Computed values

crystal; space group; case; functional; remark; result; experiment
tetragonal CuMo₉NiPt; No. 99; -; MACE-MPA-0 (machine-learned potential); -; volume 14.9 Å3/atom; -
orthorhombic ordered Cd₀.₅Hg₀.₅HF; No. 65; -; rev-vdW-DF2; -; "crystal density 6.857 g cm⁻³; mean nearest-neighbor separation 2.095 Å; unit cell dimension a 6.418 Å; lattice constant b 8.090 Å; lattice constant c 3.293 Å; ⟨d⟩ from the Hg site to its 2 NNs 2.024 Å"; -
Sn₂Te₆Zr; -; two-dimensional structure; DFT-LDA; -; near-Fermi-level density of states (DOS, window half-width ≈ 0.2 eV) 0.337 states/eV per atom; -
Mg3S2Te; P3m1; -; r2SCAN meta-GGA; without LO-TO splitting; highest phonon wavenumber at q = 0 (without LO–TO splitting) 377 cm-1; -
GeSi3; P3m1; +1.6% uniaxial strain along [0001]; DFT (PBE); -; volume 21.5 Å3/atom; -
ordered SnS₁.₂₅Se₀.₇₅; -; two-dimensional structure, +1% uniaxial strain in its plane, at right angles to a shortest lattice vector, other dimensions held; PW91; doubtful; valence band maximum below the vacuum level 6.21 eV; -
FeOF; Pmn21; -3.6% biaxial strain in the (001) plane; r2SCAN meta-GGA; -; "unit cell dimension a 2.905 Å; lattice constant b 4.465 Å; lattice constant c 4.884 Å; crystal density 4.763 g cm⁻³; mean nearest-neighbor separation 1.916 Å; shortest O–X distance (X in the first shell) 1.845 Å"; unstrained FeOF (rutile, P42/mnm): density 4.53 g/cm³ (directly observed density)
ZrGeO4; Cmmm; -; DFT (PBE); doubtful: it includes the strain energy of another functional's geometry; formation energy -2.43 eV/atom; -
GeSi2O6; C2; -0.8% uniaxial strain along [001]; DFT (PBE); -; theoretical minimum direct band gap 4.757 eV; -
hexagonal AsCrNi; No. 189; -; DFT-LDA; -; volume 11.9 Å3/atom; volume 13.09 Å³/atom (diffraction)
orthorhombic Fe₂Ni₃Pt₃; No. 65; at 20 GPa; DFT (PBE); -; volume 12.2 Å3/atom; -
Br₈CoZn₃; -; two-dimensional structure; HSE06 hybrid DFT; -; largest local spin magnetic moment μ_spin 2.648 Bohr magnetons; -
trigonal B₃PSb₂; No. 156; -1% biaxial strain in the (0001) plane; DFT (PBEsol); -; "unit cell dimension a 3.509 Å; lattice constant c 8.725 Å; crystal density 5.478 g cm⁻³; mean nearest-neighbor separation 2.090 Å; shortest B–X distance (X in the first shell) 1.929 Å; largest B–ligand distance in the first coordination shell 2.286 Å"; -
alpha-Ta; -; -; DFT (PBE); -; incompressibility 196 GPa; bulk modulus 196.3 GPa (bcc, polycrystal, 298 K)
cubic AgNi₂Sn; No. 225; +1.5% uniaxial strain along [111]; DFT (PBEsol); -; volume 14.2 Å3/atom; -
monoclinic ordered MgS₀.₂₅Se₀.₇₅; No. 6; -2.4% uniaxial strain along [001]; SevenNet-0 (machine-learned potential); -; "strain-induced change in total energy 2.283 meV/atom; σ (uniaxial, tension positive) -1.143 GPa"; -
As₂Ge₃P₄Si₃; -; two-dimensional structure, +1% biaxial strain in its plane; DFT (PBEsol); -; "strain-induced change in total energy 1.846 meV/atom; average in-plane stress σ_2D (+ tensile, − compressive) 0.951 N/m"; -
tetragonal O₆Pb₂SnTi; No. 107; -; SevenNet-0 (machine-learned potential); -; formation energy -1.87 eV/atom; -
hcp Hf; P63/mmc; -; DFT (PBE); -; lowest zone-centre optic mode frequency (negative when imaginary) 82.53 cm-1; -
Cd6SeTe5; P2/m; -; PET-OMAD-S (machine-learned potential); -; lowest zone-centre optic mode frequency (negative when imaginary) 23.88 cm-1; -
WMo3Te8; Pmm2; +2% uniaxial strain along [001], other dimensions held; rev-vdW-DF2; -; theoretical minimum direct band gap 0.851 eV; -
orthorhombic CuNi₂Sn; No. 38; -; PET-OMat-S (machine-learned potential); -; formation energy -0.12 eV/atom; -
Ni2PCl; P-4m2; +3% biaxial strain in the (001) plane, other dimensions held; DFT (PBE); -; theoretical E_gap 0.00 eV; -
Sn2WTeS8; Pmm2; -; DFT-LDA; -; theoretical E_gap 0.00 eV; -